Crystal & Symmetry & System & Method & Remark & Result & experiment \\
\hline
rhombohedral titanium zirconium sulfide Ti3ZrS8 & No. 166 & - & mTASK & - & calculated VBM–CBM gap 0.81 eV & - \\
L12 FePd3 & - & - & LAK & - & net magnetization 1.08 Bohr magnetons per atom & saturation moment per atom = 1.06 μB (Cu3Au type, 300 K) \\
monoclinic Ag2MgSnSTe3 & No. 9 & - & GGA-PBEsol & - & average volume per atom 29.9 Å^3/atom & - \\
trigonal intermetallic SnNi3Au3In3 & No. 156 & - & SevenNet-l3i5 (machine-learned potential) & - & min. optical phonon freq. at Γ (imag. as negative) 14.28 cm-1 & - \\
orthorhombic hafnium zirconium nickel germanide HfZr2Ni4Ge4 & No. 71 & -0.5% axial strain in the [100] direction & r2SCAN meta-GGA & - & longest Hf–X distance (X = first-shell neighbor) 2.751 angstrom; mean lateral strain ε_lat 0.142 % & - \\
cubic intermetallic TaNbNiAl & No. 216 & - & r2SCAN meta-GGA & - & average volume per atom 15.4 Å^3/atom & - \\
W2TiMoS8 & P3m1 & +1.6% biaxial strain in the (0001) plane & r2SCAN+rVV10 & - & lattice strain perpendicular to the (0001) planes -0.575 % & - \\
hexagonal palladium germanide Pd2Ge & No. 194 & constrained to the Pd2Sn lattice & DFT-LDA & - & N(E) within ~0.2 eV of E_F 0.692 states/eV per atom & - \\
triclinic CH3F2NOS & No. 2 & pressure: 2 GPa & r2SCAN+D3(BJ) & without LO-TO splitting & highest optical phonon frequency at Γ 3183 cm-1 & - \\
orthorhombic tantalum nickel boride TaNi2B4 & No. 71 & - & SevenNet-0 (machine-learned potential) & - & arithmetic mean of the Voigt and Reuss shear moduli 58.72 GPa; Young's modulus (Voigt–Reuss–Hill average) 163.1 GPa; ν_H 0.389; longitudinal sound velocity v_l (polycrystalline) 5.944 km/s; speed of sound (shear waves, polycrystal) 2.534 km/s; elastic-constant Debye temperature T_D 412.1 K & - \\
tetragonal C4H12F2CuN20 & No. 104 & - & HSE06+D3(BJ) & - & bulk modulus 25 GPa & - \\
Co4Ni3Cu & P2/m & -2% uniaxial strain along [010] & SevenNet-l3i5 (machine-learned potential) & - & average volume per atom 10.9 Å^3/atom & - \\
tetragonal Sr2CuInO3S & No. 129 & - & GGA-PBEsol & - & calculated VBM–CBM gap 0.75 eV & band gap = 2.29 eV (powder, diffuse reflectance) \\
BaSrRhH5 & Imm2 & +1.2% uniaxial strain along [100] & MS2 & - & average volume per atom 15.0 Å^3/atom & - \\
monoclinic HfTiS3Se & No. 6 & constrained to the HfZrS3Se lattice & rev-vdW-DF2 & doubtful: the gap is so narrow that the bands may be inverted & electron effective mass m* 0.68 m_e & - \\
orthorhombic arsenic trisulfide (As2S3) & No. 62 & constrained to the As2Se3 lattice & rev-vdW-DF2 & - & harmonic mean of the directional hole effective masses 0.944 m_e & - \\
rhombohedral intermetallic IrAgNi2Al4 & No. 166 & - & r2SCAN meta-GGA & - & heat of formation -0.55 eV/atom & - \\
tetragonal intermetallic MoRh6Sn & No. 123 & +2% isotropic strain within the (001) plane & MGGAC & - & N(E) within ~0.2 eV of E_F 0.620 states/eV per atom & - \\
Ta5Mn4Co & P4/mmm & - & HLE17 & - & N(E) within ~0.2 eV of E_F 0.893 states/eV per atom; spin polarization near E_F 16.23 %; maximum site-projected spin moment 2.497 Bohr magnetons & - \\
tetragonal cobalt platinum nickel silicide CoPt2Ni3Si6 & No. 99 & -0.5% axial strain in the [110] direction & r2SCAN meta-GGA & - & N(E) within ~0.4 eV of E_F 0.251 states/eV per atom; E(ε) − E(0) 0.302 meV/atom; σ (uniaxial, tension positive) -1.447 GPa & - \\
rhombohedral intermetallic Sc4PdCu2Ga & No. 166 & - & MS-B86bl & - & calculated VBM–CBM gap 0.00 eV & - \\
orthorhombic cesium rubidium nickel chloride CsRbNiCl5 & No. 44 & - & r2SCAN meta-GGA & - & net magnetization 0.12 Bohr magnetons per atom & - \\
orthorhombic intermetallic Ta4Mo3Ir & No. 47 & +1.6% isotropic strain within the (001) plane & GGA-PBEsol & - & average volume per atom 16.5 Å^3/atom & - \\
orthorhombic intermetallic ZnNi5 & No. 65 & uniaxial ε_[100] = +3%, ε_⊥ = 0 & r2SCAN meta-GGA & - & net magnetization 0.44 Bohr magnetons per atom & - \\
rhombohedral lanthanum zirconium phosphide LaZrP2 & No. 166 & - & RPA@r2SCAN & - & heat of formation -1.55 eV/atom & - \\
tetragonal Sr2Fe2OSe2F2 & No. 139 & FM ordering & BEEF-vdW & - & N(E) within ~0.2 eV of E_F 0.413 states/eV per atom; spin polarization near E_F -25.89 %; maximum site-projected spin moment 3.372 Bohr magnetons & - \\
trigonal yttrium titanium tantalate (YTiTaO6) & No. 163 & - & GGA-PBEsol & - & electron effective mass m* 1.73 m_e & - \\
corundum-type Mg4Ta2O9 & - & ordered P-3c1 structure with 67% unlike-atom pairs & r2SCAN meta-GGA & doubtful: it includes the strain energy of another functional's geometry & energy measured from that of the P-3c1 ordering with an unlike-pair fraction of 50% 60.35 meV/atom & - \\
orthorhombic scandium niobium vanadium oxide Sc2NbVO8 & No. 38 & - & DD-RSH-CAM & - & calculated VBM–CBM gap 6.29 eV & - \\
triclinic In3Ga3NP4As & No. 1 & - & r2SCAN meta-GGA & - & average volume per atom 21.4 Å^3/atom & - \\
monoclinic TiMo3W2PtIr & No. 6 & - & HSE06 hybrid DFT & - & heat of formation -0.18 eV/atom & - \\
monoclinic titanium platinum selenide Ti2PtSe6 & No. 12 & pressure: 1.5 GPa & vdW-DF-C09 & - & N(E) within ~0.2 eV of E_F 0.216 states/eV per atom & - \\